Calculated properties

formula & space group & system & expt. & theory & result \\
\hline
Hf2Ta2Al3 & P6/mmm & (11-21) surface & - & DFT (r2SCAN) & surface energy 2.24 J/m^2 \\
CuGdSb$_{2}$ & No. 129 & - & - & DFT (r2SCAN) & shear modulus G 31 GPa; elastic modulus 82 GPa \\
SnRh$_{4}$Mg$_{3}$ & No. 229 & - & - & DFT (r2SCAN) & crystal density 8.30 g/cm^3; E$_{compound}$ − E$_{competing}$ phases -9 meV per atom; energy of cohesion 4.40 eV per atom; DOS at the Fermi level 0.35 per eV per atom \\
Au$_{7}$MgBa$_{12}$(11$\bar{2}$0) surface & No. 148 & - & - & the study of adsorption in HSE06+D4 (starting from r2SCAN's structures) & CO adsorption energy (HSE06+D4) -1.42 eV \\
LiTa3O8 & P21/c & - & LiTa3O8 (C2/c): volume 11.41 Å³/atom (diffraction) & r2SCAN+rVV10 & cell volume per atom 11.3 A^3/atom \\
keithconnite (Pd$_{20}$Te$_{7}$) & - & (01$\bar{1}$2) facet & - & BEEF-vdW, on RPBE's structures & H adsorption energy (BEEF-vdW) -0.32 eV; E$_{ads}$ of CO (BEEF-vdW) -1.39 eV; ΔΔE_ads(H − CO) from DFT with BEEF-vdW 1.07 eV \\
Mg$_{2}$Ge$_{3}$O$_{8}$ & No. 212 & - & - & DFT (r2SCAN) & calculated lowest direct bandgap 4.26 eV \\
Suzuki-type MgNa$_{6}$Cl$_{8}$(100) surface & - & - & - & r2SCAN+rVV10 & χ (semilocal DFT) 1.21 eV; semilocal ionization energy 7.28 eV \\
Hf$_{5}$Sc$_{5}$Si$_{6}$ & No. 38 & - & - & DFT (r2SCAN) & formation energy per atom -0.77 eV per atom \\
Cr$_{2}$CuTe$_{4}$(311) surface & No. 227 & - & - & DFT (r2SCAN) & surface energy 0.62 J/m^2 \\
Ga$_{2}$CaAs$_{2}$(10$\bar{1}$4) surface & No. 166 & - & - & DFT (r2SCAN) & surface energy 0.52 J/m^2 \\
Hf$_{3}$MgN$_{4}$ & No. 221 & compare: mixture & - & RPBE against the same mixture relaxed again & RPBE energy relative to the mixture of competing phases -18 meV per atom \\